rhombohedral AlBNSb [R3m, rhombohedral] by revPBE+D3(BJ) => calculated band gap 0.00 eV
monoclinic PtPdTeSe3 [Pc, monoclinic], +3% (001) biaxial strain by DFT-r2SCAN => calculated band gap 0.00 eV
orthorhombic VRuNb2O8 [Immm, orthorhombic], +2% (001) biaxial strain by DFT-PBEsol (remark: doubtful) => calculated band gap 0.00 eV
WCoPtNi [Pmmm] by WC => calculated band gap 0.00 eV
tetragonal HfSnO4 [P-421m, tetragonal] by PBE0 => calculated band gap 4.80 eV
orthorhombic CdHg2Se3 [Imm2, orthorhombic] by B3LYP => calculated band gap 0.35 eV
tetragonal HfZrO4 [P-4m2, tetragonal], +1.5% (001) biaxial strain, out-of-plane dimension fixed by HSE06@PBE => calculated band gap 6.08 eV
TaO2F [P4/mmm], +1.5% uniaxial strain along [110], other dimensions held by HSE06@PBE => calculated band gap 3.34 eV; vs lab value: unstrained TaO2F (perovskite-type with empty A site, Pm-3m): band gap 4.1 eV (powder, diffuse reflectance)
trigonal GaAlN2 [P3m1, trigonal], ordering with P3m1 symmetry, 17% of pairs unlike by HSE06@PBE => calculated band gap 3.94 eV
tetragonal InGa2AlP4 [P-4m2, tetragonal], +4.5% [001] uniaxial strain by HSE06@PBE => calculated band gap 1.97 eV
hexagonal Pd3Sn [P-6m2, hexagonal], -1.2% (0001) biaxial strain by DFT (LDA) => calculated band gap 0.00 eV
rutile HfO2 [P42/mnm, tetragonal] by optB88-vdW => calculated band gap 4.01 eV; vs lab value: HfO2 (monoclinic, P21/c): band gap 6.0 eV (approximate)
tetragonal Bi2TiAlO6 [I4/m, tetragonal] by DFT-PBEsol => calculated band gap 0.00 eV
Sb2S3, 2D sheet, uniaxial Δa/a0 = +1.6% at fixed transverse dimensions, with a the shortest lattice vector by DFT-PBE => calculated band gap 0.61 eV
NaCl-type BaS by GW (G0W0 from PBE) => calculated band gap 3.59 eV; vs lab value: band gap 3.81 eV (an indirect gap, at an unstated temperature)
rhombohedral InGaZnO4 [R3m, rhombohedral] by LDA (VWN) => calculated band gap 1.19 eV; vs lab value: InGaZnO4 (R-3m): band gap 3.27 eV (powder, optical gap)
monoclinic Al4PAs3 [Cm, monoclinic], -2.25% (001) biaxial strain by DFT-PBEsol => calculated band gap 1.39 eV
monoclinic LaScNb2O8 [C2, monoclinic] by DFT-r2SCAN => calculated band gap 3.76 eV
monoclinic InCu7O4 [C2/m, monoclinic], -1% (001) biaxial strain by HSE06+D3(BJ) => calculated band gap 1.11 eV
hexagonal LaAgCu [P-6m2, hexagonal] by DFT-r2SCAN => calculated band gap 0.00 eV
tetragonal NaAlTe2 [I4/mcm, tetragonal] by DFT-PBE => calculated band gap 1.25 eV
cubic TlCaCl3 [Pm-3m, cubic], fixed CsCaCl3 cell by DFT-HSE06 => calculated band gap 5.01 eV
tetragonal MgZnO2 [P4/mmm, tetragonal] by HSE06@PBE => calculated band gap 3.26 eV; vs lab value: Mg0.5Zn0.5O (alloy): band gap 4.5 eV (film)
monoclinic WMo3S8 [Cm, monoclinic] by HSE06@PBE (remark: doubtful: the k-points may have missed a band edge, or a crossing of bands) => calculated band gap 1.31 eV